DFT results

* AgP3O8 (C2/m): PBEsol lowest optical phonon frequency at Γ (imaginary shown as negative) -64.87 cm-1
* InSbSe (Pm, #6): GAM (remark: doubtful) average electronic part of the relative permittivity 7.952, isotropically averaged refractive index n(λ → ∞) 2.820
* Zr<sub>3</sub>Ir<sub>2</sub>RhGa<sub>3</sub> (P-62m, #189): PET-OMat-S (machine-learned potential) isotropic shear modulus μ (Hill approximation) 66.52 GPa, polycrystalline Young's modulus (Hill) 174.6 GPa, c<sub>11</sub> 254.6 GPa, c<sub>12</sub> 115.6 GPa, c<sub>13</sub> 126.5 GPa, c<sub>33</sub> 172.6 GPa
* barium metavanadate(010) surface (P2<sub>1</sub>/c, #14), thickness t = 7.9 Å: MACE-MPA-0 (machine-learned potential) surface energy γ 0.61 J/m²
* MgLaCu<sub>2</sub>(10-10) surface (P6<sub>3</sub>/mmc, #194), thickness t = 11.9 Å: r²SCAN+SOC (remark: doubtful: it includes the strain energy of another functional's geometry) surface energy γ 1.32 J/m²
* Ag<sub>2</sub>CdGeTe<sub>2</sub>S<sub>2</sub> (C2, #5): PET-OMat-S (machine-learned potential) volume per atom 28.2 A^3/atom
* MoPtNi4 (F-43m): MS0 average DOS within approximately ±0.4 eV of the Fermi level 0.971 states/eV per atom
* cadmium metastannate (Pnma, #62): HSE06 calculated largest energy gap near the Fermi level 2.571 eV, calculated E<sub>LUMO</sub> − E<sub>HOMO</sub> 2.571 eV [experimental value: band gap = 3.0 eV (powder)]
* Al6AsSb5 (C2), P substituting for Sb (site 2 of 3), 1 in 20: MACE-MPA-0 (machine-learned potential) energy of substitution -0.61 eV
* Nb2NiAs (P21/m), (010) surface, 7.2 Å film: PBEsol work function 4.03 eV
* Sr2TiGaO6 (Fm-3m), neutral O interstitial, 30-atom cell: HSE06 (remark: doubtful: the average over energy may be far from the value at the Fermi level itself, and can even change the other way) average DOS within approximately ±0.4 eV of the Fermi level 0.262 states/eV per atom
* delafossite ScCuO<sub>2</sub> (R-3m, #166), As on the Cu site (As<sub>Cu</sub>), 1 of 7 replaced: HSE06 (remark: doubtful: differences from other cells or methods may come from unequal k-meshes, smearings or other settings) maximum local spin moment 0.428 μ_B
* Sb<sub>6</sub>Se<sub>4</sub>Te<sub>5</sub> (P-1, #2): r²SCAN+D3(BJ) cell length a 4.170 Å, lattice parameter b 10.49 Å, cell parameter along the c axis 10.99 Å
* BaPd<sub>2</sub>Au(11-20) surface (R-3m, #166), thickness t = 6.9 Å: SCAN+rVV10 average DOS within approximately ±0.2 eV of the Fermi level 0.383 states/eV per atom
* A15 V<sub>3</sub>Ge, Be on the Ge site (Be<sub>Ge</sub>), 1 of 8 replaced: r²SCAN+SOC (remark: doubtful: it includes the strain energy of another functional's geometry) energy of substitution 1.81 eV
* ZrInTe(100) surface (I4/mmm, #139), thickness t = 6.0 Å: HSE06 work function 4.14 eV